Calculated properties

Crystal & Symmetry & Functional & Result & measured \\
\hline
beta-lithium ferrophosphate & - & r2SCAN+U & magnetization M 0.00 μB/atom & LiFePO4 (orthorhombic olivine, Pnma): saturation moment per atom 0.6286 μB (single crystal, in a saturating field, 5 K, pulsed-field magnetization) \\
tetragonal MnInAs & P4/nmm & DFT-r2SCAN & theoretical band-gap energy 0.00 eV & - \\